Computed values

According to r²SCAN+rVV10, Cu2CdSnTe4 in #121 (uniaxially strained by -1.6% along [001]) has a calculated band gap E_g of 0.2 eV.

At the HSEsol level, RuRh2Pt in #119 shows a calculated band gap E_g of 0.0 eV.

At the PBEsol level, V2PdN in #194 shows a calculated band gap E_g of 0.0 eV.

Experiment gives Zn0.5Cd0.5S0.5Se0.5 (wurtzite, P63mc) a band gap of 2.43 eV (film, 300 K, optical transmission). At the HSE06 level, ordered Zn0.5Cd0.5S0.5Se0.5 in #8 (under biaxial strain of -0.5% in the (001) plane) shows a calculated band gap E_g of 2.1 eV.

At the GW (G0W0 from PBE) level, CaY2SnO6 in R3 (+4.5% biaxial strain in the (10-10) plane, other dimensions held) shows a calculated band gap E_g of 4.6 eV.

At the PBEsol level, GaAl3P3Sb in Cm (at 1 GPa) shows a calculated band gap E_g of 0.3 eV.

At the HSE06 level, Zn6S3Te2Se in #5 shows a calculated band gap E_g of 2.2 eV.

At the HSE06 level, Ca2LaTaO6 in #12 (shear strain of +3.38% between the [100] and [010] directions) shows a calculated band gap E_g of 4.7 eV.

Experimentally, ZrSi2 (Cmcm) has a band gap of 0 eV (metallic, no gap). At the rSCAN level, zirconium disilicide (ZrSi2) in #181 shows a calculated band gap E_g of 0.0 eV.

According to PBEsol, Zn5S4Te in P3m1 (-2% uniaxial strain along [1-100]) (remark: doubtful: the gap is so narrow that the bands may be crossed or inverted) has a calculated band gap E_g of 0.0 eV.

At the optB88-vdW level, CsKH2 in R3m shows a calculated band gap E_g of 2.8 eV.

As measured, MnGa4 (Im-3m) has a band gap of 0 eV (a metal, no gap). According to r²SCAN+SOC, MnGa4 in #58 (remark: not the ground state) has a calculated band gap E_g of 0.0 eV.

According to AM05, ordered In0.25Al0.75P0.5Sb0.5 in #115 has a calculated band gap E_g of 1.0 eV.

According to HISS, MgScGe2 in #123 has a calculated band gap E_g of 0.0 eV.

At the GW (G0W0 from HSE06) level, PbHg2ZnTe4 in #156 (remark: doubtful: the step to a band edge, which was taken from another method's bands, may not hold here) shows a calculated band gap E_g of 0.8 eV.

At the rMS-RPBEl level, orthorhombic nickel monogermanide in #62 (under biaxial strain of -1% in the (001) plane) shows a calculated band gap E_g of 0.0 eV.

In the lab, WO3 (phase not stated) at ambient pressure shows a band gap of 2.7 eV (indirect, approximate). At the M08-SO level, beta-tungstic oxide in #60 (at a pressure of 9 GPa) shows a calculated band gap E_g of 6.0 eV.

At the PBEsol level, Nb2FePtSn2 in #122 (under biaxial strain of +3% in the (100) plane) shows a calculated band gap E_g of 0.5 eV.

At the SCAN level, Cu2CaSiS4 in #121 shows a calculated band gap E_g of 2.1 eV.

According to PBEsol, RbCaAt3 in #194 has a calculated band gap E_g of 2.3 eV.

At the LDA level, TaCuGa2 in P4/mmm shows a calculated band gap E_g of 0.0 eV.

At the WC level, YSc2GaN4 in #65 shows a calculated band gap E_g of 0.5 eV.

According to HSE06, Zr4C5 in #87 (in the Ti4C5 lattice) has a calculated band gap E_g of 0.0 eV.

According to r2SCAN, Cs2CaI3Cl in #71 has a calculated band gap E_g of 4.8 eV.